DFT results

TaMoB₃ in Cmcm, orthorhombic by DFT (r2SCAN) → calculated band gap E_g 0.0 eV
hexagonal pentaniobium trisilicide by DFT (r2SCAN) → calculated band gap E_g 0.0 eV; vs measured: Nb5Si3 (I4/mcm): band gap = 0 eV (metallic, no gap)
Cu2GeTe3 in Cc by hybrid DFT (HSE06) → calculated band gap E_g 0.2 eV
CoNi₇Si₈ in Pm, monoclinic by DFT (r2SCAN) → calculated band gap E_g 0.0 eV
CdInAlO₄ in Imma, orthorhombic by DFT (r2SCAN) → calculated band gap E_g 2.0 eV
K2NiF4-type barium orthostannate by evGW0 → calculated band gap E_g 5.0 eV
Cd₂SnGeP₄ in I-4, tetragonal by hybrid DFT (HSE06) → calculated band gap E_g 1.4 eV
GdIr₂ in Fd-3m, cubic by DFT (r2SCAN) → calculated band gap E_g 0.0 eV
Zr₄AsTe₅ in C2/m, monoclinic by DFT (r2SCAN) → calculated band gap E_g 0.0 eV
Cu₁₆GeSi₇Se₁₆S₈ in Pm, monoclinic by r2SCANh → calculated band gap E_g 1.4 eV
SbB₃O₆ in C2, monoclinic by r2SCAN+rVV10 → calculated band gap E_g 4.3 eV
alpha-lithium aluminate by hybrid DFT (HSE06) → calculated band gap E_g 8.5 eV
Mg₂CdSe₃ in C2/c, monoclinic by DD-r2SCANH with spin-orbit coupling → calculated band gap E_g 1.9 eV
Li₂ZnSnS₄ in Pc, monoclinic by hybrid DFT (HSE06) → calculated band gap E_g 3.4 eV; vs measured: band gap = 2.87 eV (powder, diffuse reflectance)
zircon-type lutetium phosphate by hybrid DFT (HSE06) → calculated band gap E_g 8.0 eV; vs measured: band gap = 8.3 eV
Ba8Sr7ZrO4(O2)14 in P1 by hybrid DFT (HSE06) → calculated band gap E_g 2.7 eV
HgZn₂Te₃ in Cc, monoclinic by an optimally tuned hybrid with spin-orbit coupling → calculated band gap E_g 1.4 eV
BaLaTe₄ in Pmma, orthorhombic by hybrid DFT (HSE06) → calculated band gap E_g 0.0 eV
Y2Ti2O5S2 in I4/mmm by hybrid DFT (HSE06) → calculated band gap E_g 2.0 eV; vs measured: band gap = 1.9 eV
ReSi₇O₁₆ in P1, triclinic by hybrid DFT (HSE06) → calculated band gap E_g 2.3 eV
NaTaN2 in R-3m, start: r²SCAN by GW (G₀W₀@r2SCAN) → calculated band gap E_g 2.3 eV
MnCo₂Al₄ in I4/mmm, tetragonal by DFT (r2SCAN) → calculated band gap E_g 0.0 eV
Ba₂RuO₅ in I4mm, tetragonal by hybrid DFT (HSE06) → calculated band gap E_g 2.0 eV
indium vanadate-III by HSE06 with spin-orbit coupling → calculated band gap E_g 4.7 eV